Computed values

Q: What does DFT-PBEsol give for Ge3Si (space group P63mc)?
A: The lattice constant a is 3.966 angstrom, the lattice constant c is 13.00 angstrom, the density ρ is 4.613 g/cm3, the mean distance to the closest neighbouring atom is 2.414 angstrom, the distance from silicon to the closest atom in its first coordination shell is 2.398 angstrom and the d_max from Si to its first coordination shell is 2.419 angstrom.

Q: What does MACE-MPA-0 (machine-learned potential) give for Cu2GaAlO4 (space group No. 164)?
A: The enthalpy of formation is -1.83 eV per atom.

Q: What does TASK give for InAlS3 (space group Cm) (-3% uniaxial strain along [010], other dimensions held)?
A: The calculated direct gap Eg,dir is 2.704 eV.

Task: estimate the PET-OMat-S (machine-learned potential) result for GaAl3P2As2 (space group No. 6) ((001) in-plane biaxial strain of -1%).
Answer: cell volume per atom 21.9 Å³ per atom

Q: What does DFT-PBEsol give for NaCl-type strontium sulfide?
A: The cell volume per atom is 26.7 Å³ per atom.
As measured, it has a volume of 27.27 Å³/atom (diffraction).

Q: What does MACE-MPA-0 (machine-learned potential) give for rock-salt indium nitride (space group No. 225)?
A: The bulk modulus is 171 GPa.
Measurements on it find a bulk modulus of 170 GPa.

Task: estimate the DFT-r2SCAN result for VBiAl2O6 (space group R3) (on the lattice of ScBiAl2O6).
Answer: magnetic moment per atom 0.20 μB/atom

Task: estimate the DFT-PBEsol result for ferroelectric lithium tantalate ((11-20) in-plane biaxial strain of +2.4%).
Answer: lattice constant a 5.203 angstrom, lattice constant c 14.07 angstrom, density ρ 7.264 g/cm3, mean distance to the closest neighbouring atom 1.934 angstrom, d_max from O to its first coordination shell 2.308 angstrom and strain along the (11-20) plane normal -1.377 %
In the lab, unstrained LiTaO3 (R3c) shows a density of 7450 kg/m³ (single crystal, trigonal 3m). In the lab, unstrained LiTaO3 (rhombohedral perovskite, R3c) shows a = 5.153, c = 13.78 Å.